DFT results

Task: estimate the DFT-PBEsol result for TiHfZr2Pb4O12 (space group Amm2, no. 38) (remark: doubtful).
Answer: harmonic mean of the directional hole effective masses 0.537 m_e

Task: estimate the HSE06@PBE result for the (100) surface of rutile HfO2 (space group P42/mnm) (7.2 Å film).
Answer: IP 8.8 eV

Q: What does r2SCAN+D4 give for B3PN2 (space group Cmc21, no. 36)?
A: The calculated E_g is 3.3 eV.

Q: What does PBE+D3 give for Ge substituting for Al (Ge_Al) in gallium aluminum arsenide Ga3AlAs4 (space group Amm2, no. 38) (1 in 4) (remark: doubtful: it includes the strain energy of another functional's geometry)?
A: The substitution energy E_sub is 1.5 eV.

Task: estimate the DFT-PBEsol result for SnSi2Ge3 (space group Cmc21, no. 36).
Answer: v_L (polycrystal) 5.340 km/s, polycrystalline transverse sound velocity 3.166 km/s and Debye temperature derived from elastic moduli 365.4 K

Q: What does DFT-PBE give for the zinc-blende GaP(110) surface (9.7 Å film)?
A: The γ_surf is 0.8 J m-2.
In the lab, it shows a surface energy of 0.94 J/m² ((110) face, fracture energy, fracture experiments).

Task: estimate the PBE+U result for the sodium lithium chromium fluoride NaLiCr2F8 (space group Immm, no. 71) (remark: doubtful: it includes the strain energy of another functional's geometry).
Answer: LiCrF4–NaCrF4 mixing energy (P2/m endmembers as reference) 8.023 meV/atom

Q: What does DFT-r2SCAN give for the GaBSb2(11-20) surface (space group R3m, no. 160) (4.0 Å film)?
A: The γ_surf is 0.4 J m-2.

Q: What does DFT-r2SCAN give for a neutral vacant In site (Va_In) in Heusler InAg2Li (space group Fm-3m, no. 225) (32-atom cell)?
A: The average outward movement of the atoms coordinating the defect site is -0.229 angstrom and the maximum displacement of a host atom from its unrelaxed position is 0.229 angstrom.

Task: estimate the DFT-PBE result for the wurtzite AlP(10-10) surface (6.7 Å film).
Answer: calculated E_g 1.9 eV
Experimentally, bulk AlP (zincblende, F-43m) has a band gap of 2.45 eV (298 K, indirect).

Q: What does revTPSS give for SiGe (space group Iba2, no. 45) (remark: doubtful: it includes the strain energy of another functional's geometry)?
A: The E_form is 0.1 eV/atom.

Q: What does DFT (LDA) give for neutral Nb on the Y site (Nb_Y) (site 2 of 2) in yttrium tantalum niobium oxide Y2TaNbO8 (space group C2, no. 5) (24-atom cell)?
A: The total magnetic moment per cell is 2 Bohr magnetons and the maximum local spin moment is 1.263 Bohr magnetons.

Task: estimate the DFT-PBEsol result for the (100) surface of MgSc2Ga2 (space group P4/mbm) (7.2 Å film).
Answer: N(E) within ~0.2 eV of E_F 1.015 states/eV per atom

Q: What does DFT-HSE06 give for neutral P on the As site (P_As) (site 1 of 3) in Ga6NP2As3 (space group Cm, no. 8) (36-atom cell) (remark: doubtful: the step to a band edge, which was taken from another method's bands, may not hold here)?
A: The calculated gap between the highest occupied and lowest unoccupied levels is 0.188 eV.

Task: estimate the SCAN result for the cubic GaAs(110) surface (12.2 Å film).
Answer: IP 5.1 eV
Experiment gives it an ionisation energy of 5.47 eV ((110) face).

Task: estimate the DFT-PBEsol result for a (11-20)-oriented surface of cobalt selenide CoSe (space group P63/mmc, no. 194) (8.9 Å film).
Answer: N(E) within ~0.4 eV of E_F 0.845 states/eV per atom

Task: estimate the DFT-PBE result for TiZrSi2O8 (space group P3, no. 143).
Answer: max. Γ phonon freq. (computed cell) 1140 cm^-1 and ZrSiO4–TiSiO4 mixing energy (P321 endmembers as reference) -4.430 meV/atom

Q: What does DFT-PBE give for C substituting for N (C_N) (site 1 of 2) in hafnium titanium nitride HfTi2N3 (space group Immm, no. 71) (6.67% C)?
A: The N(E) within ~0.4 eV of E_F is 0.407 states/eV per atom.

Q: What does WC give for the SnSi2CGe2(100) surface (space group Imm2, no. 44) (7.7 Å film) (remark: doubtful: it includes the strain energy of another functional's geometry)?
A: The γ_surf is 1.2 J m-2.

Q: What does rVV10 give for the FeB-type HfSi(100) surface (space group Pnma, no. 62) (3.5 Å film)?
A: The N(E) within ~0.2 eV of E_F is 0.887 states/eV per atom.

Q: What does PBE0@PBE give for neutral As on the Ga site (As_Ga) in GaBAs2 (space group R3m, no. 160) (28-atom cell)?
A: The calculated widest band gap in the vicinity of the Fermi level is 0.862 eV and the calculated gap between the highest occupied and lowest unoccupied levels is 0.862 eV.

Task: estimate the MACE-MPA-0+D3(BJ) (machine-learned potential) result for Hg substituting for Ga (Hg_Ga) (site 1 of 2) in indium gallium aluminum phosphide In3Ga2AlP6 (space group P3m1, no. 156) (1 in 6).
Answer: substitution energy E_sub 1.1 eV

Task: estimate the DFT-r2SCAN result for a freestanding sheet of 1T-TiTe2 (space group P-3m1, no. 164) (5 layers).
Answer: WF 5.0 eV
In experiments on TiTe2 (1T-CdI2 type, P-3m1), the work function is 5.5 eV ((001) face, very-low-energy electron diffraction).

Task: estimate the DFT-HSE06 result for the (11-20) surface of ScAlSb2 (space group R3m) (8.9 Å film) (remark: doubtful: the cells may differ in a second way, such as a distortion that only some of them made, so their differences needn't come from the stated change).
Answer: calculated E_g 0.9 eV

Task: estimate the MACE-MPA-0 (machine-learned potential) result for Ru2PtAg (space group P3m1).
Answer: E_form 0.1 eV/atom

Task: estimate the DFT-PBEsol result for a Hf substitutional (Hf_V) in V (space group Im-3m, no. 229) (1 in 32).
Answer: N(E) within ~0.4 eV of E_F 1.626 states/eV per atom

Task: estimate the PBE+D3(BJ) result for the AsP(11-20) surface (space group R3m, no. 160) (12.7 Å film).
Answer: electron affinity (EA) 4.6 eV

Q: What does HSEsol give for the Al5P3As2(100) surface (space group Imm2, no. 44) (7.9 Å film)?
A: The calculated E_g is 2.0 eV.

Q: What does DFT-PBE give for the indium gallium aluminum antimonide InGaAl2Sb4 (space group Cm, no. 8)?
A: The E_form is -0.1 eV/atom.

Task: estimate the PET-MAD-S 1.6+D3(BJ) (machine-learned potential) result for a neutral vacant Se site (Va_Se) (site 1 of 5) in Ga5In3Te3Se5 (space group P3m1, no. 156) (48-atom cell, from the pure elements).
Answer: defect formation energy 3.6 eV

Q: What does PBE+D3 give for As substituting for Te (As_Te) in a sheet of Sb2Se2Te (25% As)?
A: The WF is 5.4 eV.

Q: What does DFT-PBEsol give for SnGe4Si (space group Imm2, no. 44) (remark: doubtful)?
A: The Debye temperature derived from elastic moduli is 325.8 K.